Computed values

- ordered Rb0.5Li1.5S (C2/m, No. 12), under biaxial strain of +2.25% in the (100) plane: DFT-HSE06 calculated bandgap 4.1 eV
- anti-NiAs-type niobium nitride, +1.12% shear deformation between [0001] and [1-100]: DFT-HSE06 calculated bandgap 0.0 eV [experiment: unstrained NbN (Fm-3m): band gap = 0 eV (a metal, no gap)]
- AlAsSiS (P3m1), -0.5% biaxial strain in the (0001) plane: RS-DDH calculated bandgap 2.0 eV
- CuGeNS (R3m, No. 160): HSEsol calculated bandgap 0.0 eV
- hafnia (HfO2) (Pa-3, No. 205), same cell size and shape as PtO2: evGW@r2SCAN calculated bandgap 6.4 eV [experiment: unstrained HfO2 (monoclinic, P21/c): band gap = 5.7 eV]
- Pd2Al (I4/mcm, No. 140): mBEEF calculated bandgap 0.0 eV
- In2S3 (Cc): TPSS calculated bandgap 1.9 eV [experiment: In2S3 (I41/amd): band gap = 2.12 eV (powder, optical characterisation)]
- MgZn2InGaO6 (Pm, No. 6): DFT-r2SCAN calculated bandgap 1.4 eV
- LiAgPbSe2 (P2/c, No. 13): DFT-HSE06 calculated bandgap 1.2 eV
- MgPtNiIn (F-43m, No. 216), +2% uniaxial strain parallel to [111]: DFT-r2SCAN calculated bandgap 0.0 eV
- CuAlS2 (Pmn21): DFT-r2SCAN calculated bandgap 0.6 eV [experiment: CuAlS2 (I-42d): band gap = 3.4 eV]
- Mn4FePtCo4 (P4mm, No. 99): DFT-PBEsol calculated bandgap 0.0 eV
- CH6N4O4 (P2_1/c, No. 14): optB88-vdW calculated bandgap 2.5 eV
- TaAl8 (I4/mmm, No. 139): DFT-HSE06 calculated bandgap 0.0 eV
- HfMo5 (Cmmm, No. 65): HISS calculated bandgap 0.0 eV
- Cs2NiTeO6 (P-3m1, No. 164), under 16 GPa pressure: GW (G0W0@r2SCAN) calculated bandgap 3.9 eV
- Ti5Co2 (C2/c, No. 15): MS1 calculated bandgap 0.0 eV
- NbCoSi (F-43m, No. 216): DFT (LDA) calculated bandgap 0.8 eV
- ScTi3Bi2P2 (P-6m2, No. 187), P3m1-ordered, unlike-pair fraction 28%: DFT-HSE06 calculated bandgap 0.0 eV
- CoNi2Pd (P4/mmm, No. 123): PBEsol+SOC calculated bandgap 0.0 eV
- Ba2La2ZnW2O12 (R-3): DFT-r2SCAN calculated bandgap 3.6 eV [experiment: band gap = 3.75 eV (powder, diffuse reflectance)]
- PbHg2SeTe2 (P3m1, No. 156): PBE0 calculated bandgap 0.9 eV
- Xe (P63/mmc), at 4 GPa: DD-RSH-CAM calculated bandgap 9.5 eV [experiment: Xe (Fm-3m) at ambient pressure: band gap = 9.3 eV (exciton series limit in absorption and reflection)]
- Pb2SnHf3O9 (Cmmm): GW (G0W0@r2SCAN) calculated bandgap 2.8 eV
- Li2TeCl6 (P-31m, No. 162), +4.5% [1-100] uniaxial strain, lateral dimensions fixed: r2SCAN+D3(BJ) calculated bandgap 2.9 eV
- Fe3Co4Ni3 (P3m1): DFT-HSE06 calculated bandgap 0.0 eV
- Co2ZrSi2 (I4/mmm, No. 139), -3% uniaxial strain parallel to [100]: DFT-r2SCAN calculated bandgap 0.0 eV
- C6H4ClNO2 (P1, No. 1), under 4 GPa pressure: DD-r2SCANH calculated bandgap 5.0 eV
- CrB2 (R-3m), +1.2% biaxial strain in the (10-10) plane: optB88-vdW calculated bandgap 0.0 eV [experiment: unstrained CrB2 (P6/mmm): band gap = 0 eV (a metal, no gap)]
- C8H6N2O2Se4 (P-1): r2SCAN+D3(BJ)-ATM calculated bandgap 0.9 eV
- ordered Mg0.6Hg0.4Se (I-4m2, No. 119): DFT-HSE06 calculated bandgap 1.4 eV
- C6FI2N3O6 (C2, No. 5), under 0.5 GPa pressure: rev-vdW-DF2 calculated bandgap 1.9 eV